Ag3Sn4Se8 (C2/m) was studied in r²SCAN, where its shear modulus equals 23 GPa and its Young's modulus equals 61 GPa.

YPtGe (Pnma) was studied in r²SCAN, where its magnetic moment equals 0.00 μB per atom.

Within r²SCAN+rVV10, YRh2 (P63/mmc) is found to have a volume of 17.4 Å³ per atom. When YRh2 (Fd-3m) is measured, the volume is 17.49 Å³/atom (diffraction).

Ag on In's site in zinc-blende InP (F-43m) was studied in r²SCAN+rVV10, against HSE06's band edges, where its peak of the defect's emission equals 0.43 eV and its defect's classical barrier to capture equals 0.35 eV.

Within r²SCAN+rVV10, the (041) surface of HfZr2N (Cmc21) is found to have a surface energy of 2.29 J/m².

MAX-phase V2GaC was studied in r²SCAN, where its formation energy equals -0.59 eV per atom.

Within r²SCAN+rVV10, Cu2ZnSiSeS3 (Cm) is found to have a formation energy of -0.62 eV per atom.

GdCuZn2 (Pnma) was studied in r²SCAN+rVV10, where its bulk modulus equals 86 GPa.

chalcopyrite CuAlTe2 was studied in r²SCAN, where its electronic permittivity by r2SCAN equals 8.58.

Within HSE06, BaSn3O4 (P-62c) is found to have a theoretical least direct gap of 2.56 eV.

Ca8Mn8AlSi7O32 (P1) was studied in HSE06 (remark: the magnetic order is undecided), where its magnetic moment equals 0.16 μB per atom.

Within r²SCAN+U+rVV10, the (111) face of Cs2NaMoCl6 double perovskite (Fm-3m) is found to have a surface energy of 0.34 J/m².